First-principles data

rhombohedral Y₃Pt₇Ag₂ (R3̄m, no. 166) by r2SCAN meta-GGA => volume 18.7 Å³/atom
RaSrMgSb2 (Cmc21) by r²SCAN+rVV10 => volume 36.4 Å³/atom
triclinic MgV₄O₁₀ (P1̄, no. 2) by r²SCAN+U => volume 13.9 Å³/atom
trigonal TiVAs₂ (P3̄m1, no. 164) by r2SCAN meta-GGA => volume 17.3 Å³/atom
orthorhombic Ag₈TiS₆ (Pna2₁, no. 33) by r2SCAN meta-GGA => volume 20.2 Å³/atom; vs expt.: volume 19.98 Å³/atom (diffraction)
rhombohedral Ce₇FeBr₁₂ (R3̄, no. 148) by r²SCAN+rVV10 => volume 33.8 Å³/atom
MgAg2 (Cmcm) by r2SCAN meta-GGA => volume 17.7 Å³/atom
trigonal CaRh₂P₂ (P3̄m1, no. 164) by r2SCAN meta-GGA => volume 17.6 Å³/atom
cubic La₃Pd₆Ag₂ (Im3̄m, no. 229) by r2SCAN meta-GGA => volume 21.3 Å³/atom
tetragonal Rh₁₈Zn₁₁B₈ (P4/mbm, no. 127) by r2SCAN meta-GGA => volume 12.1 Å³/atom; vs expt.: volume 12.14 Å³/atom (diffraction)
Np2NCl3 (C2/m) by r2SCAN meta-GGA => volume 24.8 Å³/atom
tetragonal BaMgSb₂ (P4/nmm, no. 129) by r²SCAN+rVV10 => volume 32.1 Å³/atom
orthorhombic Hf₄Fe₃Rh (Pmmm, no. 47) by r2SCAN meta-GGA => volume 16.0 Å³/atom
cubic Mg₃TiNi₂ (Fd3̄m, no. 227) by r2SCAN meta-GGA => volume 16.1 Å³/atom
AFI-type SiO₂ by r2SCAN meta-GGA => volume 19.6 Å³/atom; vs expt.: SiO2 (P3121): volume 12.56 Å³/atom (diffraction)
orthorhombic PuZr₂N₄ (Cmcm, no. 63) by r2SCAN meta-GGA => volume 13.0 Å³/atom